First-principles data

At the DFT-PBE level, Cs5GdSe4 in Pmmn shows a cell volume per atom of 51.4 A^3/atom.
According to r2SCAN+U, natrochalcite-type Co2H3Mo2NaO10 has a cell volume per atom of 11.2 A^3/atom.
At the DFT-r2SCAN level, Os3Rh4Ti9 in No. 221 shows a cell volume per atom of 14.8 A^3/atom.
At the r2SCAN+U+rVV10 level, Cl4Li2Mn in No. 160 shows a cell volume per atom of 20.2 A^3/atom.
According to HSE06+D3, LaBiS3 in Pnma has a cell volume per atom of 23.5 A^3/atom.
At the DFT-r2SCAN level, Co2NiSi in No. 225 shows a cell volume per atom of 10.6 A^3/atom.
According to r2SCAN+U, Fe7MoO12 in P1 has a cell volume per atom of 11.1 A^3/atom.
According to r2SCAN+U, NaMnCl4 in P21/c has a cell volume per atom of 23.9 A^3/atom.
At the r2SCAN+rVV10 level, Cu2NaO4Y in No. 11 shows a cell volume per atom of 12.2 A^3/atom.
At the DFT-r2SCAN level, BC6 in No. 148 shows a cell volume per atom of 6.0 A^3/atom.
At the DFT-r2SCAN level, H6Mg2Ti in No. 139 shows a cell volume per atom of 9.2 A^3/atom.
At the DFT-HSE06 level, Y2TeSe2 in C2/m shows a cell volume per atom of 31.0 A^3/atom.
At the DFT-r2SCAN level, Fe3MnTa4 in No. 123 shows a cell volume per atom of 14.3 A^3/atom.
At the DFT-r2SCAN level, Th7Rh3 in P63mc shows a cell volume per atom of 27.3 A^3/atom. In experiments on it, the volume is 27.40 Å³/atom (diffraction).
According to DFT-r2SCAN, Au5EuKSi3 in No. 99 has a cell volume per atom of 20.5 A^3/atom.
At the DFT-r2SCAN level, Fe4Ir4B in P4/mmm shows a cell volume per atom of 12.7 A^3/atom.